WCoB (Pnma); r2SCAN; min. optical phonon freq. (Γ point): 132 cm^-1; maximum phonon frequency ω_max at the Gamma point (no NAC): 614 cm^-1
KZnSb (P6_3/mmc, No. 194); PBE; atomic volume: 32 Å^3/atom; vs experiment: volume 31.24 Å³/atom (diffraction)
xenotime yttrium phosphate (I4_1/amd, No. 141); r2SCAN; r2SCAN-calculated ε_inf: 3.12
CaRhF6 (R-3, No. 148); r2SCAN; energy cost of F2 loss: 2.80 eV per molecule; first-stage gravimetric F2 release capacity: 7.4 %